Computed values

Formula, Space group, System, lab value, Method, Result
zinc-blende InAs, F-43m, "+2.25% biaxial strain in the (110) plane, other dimensions held", -, r2SCAN, "E(ε) − E(0) 11.36 meV atom⁻¹; average in-plane normal stress (+ tensile, − compressive) 2.733 GPa"
half-Heusler AuLiSb, -, uniaxial strain ε = +1.5% along [110], -, LDA, DOS at EF 0.399 states/eV per atom; ⟨vF⟩ 8.362 10⁵ m/s; E(ε) − E(0) 0.420 meV atom⁻¹; tension-positive uniaxial stress 0.463 GPa
Hf2SiMoN4, No. 99, -, -, PBE, E_f -0.86 eV per atom
2H-Si, -, -, -, PET-OMAD-S (machine-learned potential), wavenumber of the lowest-lying optical phonon at the Brillouin zone centre (negative if imaginary) 84.34 cm⁻¹
Na2Mg3P2S, No. 123, (001) in-plane biaxial strain of -2.4%, -, WC, "density of states within about 0.2 eV of the Fermi energy 0.184 states/eV per atom; E(ε) − E(0) 9.245 meV atom⁻¹; average in-plane normal stress (+ tensile, − compressive) -3.334 GPa"
wurtzite SiC, -, (10-10) in-plane biaxial strain of -1.5%, unstrained SiC (P63mc): volume = 10.34 Å³/atom (diffraction), GFN1-xTB (tight binding), mean atomic volume 11.1 A^3/atom
MnCuO2, No. 2, under an applied pressure of 2.5 GPa, -, HSE06, theoretical energy gap 2.07 eV
ordered Hf0.5Zr0.5N, No. 187, -, -, PBE, elastic stiffness coefficient c33 528.3 GPa; elastic stiffness coefficient c44 113.5 GPa; isotropic Poisson ratio (VRH) 0.251; longitudinal acoustic velocity (polycrystalline average) 6.635 km s⁻¹; transverse elastic wave velocity in the polycrystal 3.827 km s⁻¹; θD^el 553.6 K